DFT results

Formula, Space group, Case, Functional, Remark, Result, experimental value
RuIr, #166, "(11-20) slab, 6.7 Å film", GGA-PBE, doubtful: it includes the strain energy of another functional's geometry, surface energy per unit area 2.98 J m⁻², -
Sn3Se2S4, #2, "2D form, 2 layers", MACE-MPA-0+D3(BJ) (machine-learned potential), -, energy of cleavage 0.36 J m⁻², -
PbSnTe2, P4/mmm, "(110) surface, 13.0 Å film", PW91, doubtful: it includes the strain energy of another functional's geometry, surface energy per unit area 0.06 J m⁻², -
CsRbF2, #166, "(11-20) slab, 8.4 Å film", GGA-PBE, -, surface energy per unit area 0.25 J m⁻², -
NiZnSe2, R-3m, "Ga substituting for Zn, under -1.6% of biaxial strain in the (0001) plane ({111} on the underlying cubic axes), 1 in 7", DFT-LDA, -, density of states N(E) averaged over approximately E_F ± 0.4 eV 0.592 states/eV per atom, -
SnSSe, #156, "P-on-S substitution (site 1 of 2), 1 in 8", PBE+D3(BJ), -, lattice parameter a 3.782 angstrom; c-axis lattice parameter 11.37 angstrom; average bond length at the dopant site (3 nearest neighbors) 2.608 angstrom; relative change in volume per atom -2.592 %, -
SnSi6C, #1, "Mg-on-Sn substitution, 1 in 4", GGA-PBEsol, -, lattice parameter a 3.539 angstrom; unit-cell edge length b 6.369 angstrom; c-axis lattice parameter 6.716 angstrom; average bond length at the dopant site (4 nearest neighbors) 2.733 angstrom; relative change in volume per atom -2.037 %, -
Mg4Ag3Au, #229, "neutral Mg-on-Ag antisite, 64-atom cell", r²SCAN, -, mean radial shift ⟨Δr⟩ of the defect's first neighbours (negative if inward) 0.084 angstrom; maximum atomic displacement in the host lattice 0.153 angstrom, -
PrSbTe, #129, -, GGA-PBE, -, net magnetization 0.65 μB per atom, -
ScGe2SbSe5, #156, -, rev-vdW-DF2, -, V/N 24.0 Å³/atom, -
HfZrGeTiO8, #82, "Nb-on-Hf substitution, 1 in 4", r²SCAN, doubtful: it includes the strain energy of another functional's geometry, ΔE_sub 3.55 eV, -
ST12 Ge, -, "neutral single vacancy (site 1 of 2), 24-atom cell, from the pure elements", DFT-LDA, doubtful: it includes the strain energy of another functional's geometry, formation energy 2.20 eV, -
YAlO3, #167, "(11-20) slab, 8.0 Å film", r²SCAN, -, "calculated direct gap E_g,dir 4.640 eV", -
t-Te, -, "I on a lattice site, 1 in 27", r²SCAN, doubtful: it includes the strain energy of another functional's geometry, ΔE_sub 0.33 eV, -
HfZrN2, #187, "(11-20) slab, 7.9 Å film", GGA-PBEsol, -, work function Φ 3.90 eV, -
MnP-type CrP, Pnma, -, SevenNet-l3i5 (machine-learned potential), -, V/N 12.1 Å³/atom, volume = 12.47 Å³/atom (diffraction)
GeSiC2, #160, "In-on-Si substitution, 1 in 7", PET-OMAD-S (machine-learned potential), -, ΔE_sub 2.09 eV, -
Al2In4SbAs4P, P1, -, GGA-PBEsol, -, B_0 60 GPa, -
FeB-type YNi, Pnma, "(001) surface, 8.1 Å film", GGA-PBEsol, "doubtful: the k-mesh, or the interpolation on it, may be too coarse", density of states N(E) averaged over approximately E_F ± 0.2 eV 0.725 states/eV per atom, -
Al3Ag, Pm-3m, "(111) surface, 18.8 Å film", RPBE, doubtful: it includes the strain energy of another functional's geometry, surface energy per unit area 0.52 J m⁻², -
FeNbO4, Cmmm, -, revPBE, not the ground state, largest local spin magnetic moment μ_spin 3.960 Bohr magnetons, -
SnGeO4, #65, "(010) slab, 9.8 Å film", GGA-PBEsol, -, EA 6.26 eV, -
rhombohedral Bi2Te3, #166, "2D form, 1 layer", PBE+D3(BJ), -, formation enthalpy -0.14 eV/atom, -
TiGeSi, Fdd2, "(010) surface, 4.3 Å film", RPBE, -, density of states N(E) averaged over approximately E_F ± 0.2 eV 0.725 states/eV per atom, -
IrNiSi2, Pmm2, -, GGA-PBEsol, -, formation enthalpy -0.58 eV/atom, -
Ga3AlN2P2, #156, "C-on-N substitution (next to 3 Al and 1 Ga), 1 in 8", HSE, -, calculated E_LUMO − E_HOMO 0.000 eV, -
HfZrTi2N4, #2, "Mo-on-Ti substitution, 1 in 8", r²SCAN, -, ΔE_sub 2.95 eV, -
PbBr2, #64, -, rev-vdW-DF2, doubtful: a label or description may not fit the structure that was computed, V/N 36.2 Å³/atom, PbBr2 (Pnma): volume = 30.32 Å³/atom (diffraction)
SnGe7Si4, #156, "neutral Ge vacancy (site 2 of 7), 36-atom cell", BLYP, -, net spin magnetisation per cell 0.021 Bohr magnetons; largest local spin magnetic moment μ_spin 0.002 Bohr magnetons, -
FeCoNi, P3m1, "neutral Ni-on-Fe antisite, 27-atom cell, from the pure elements", MACE-MPA-0 (machine-learned potential), -, formation energy -0.21 eV, -
In2O3, #61, "neutral O interstitial, 40-atom cell", r²SCAN, -, maximum atomic displacement in the host lattice 0.668 angstrom, -
hcp Pb, #194, "(10-10) slab, 12.0 Å film", DFT-LDA, -, surface energy per unit area 0.47 J m⁻², "Pb (fcc, Fm-3m): mean surface energy = 0.61 J/m² (best value, extrapolated to 0 K)"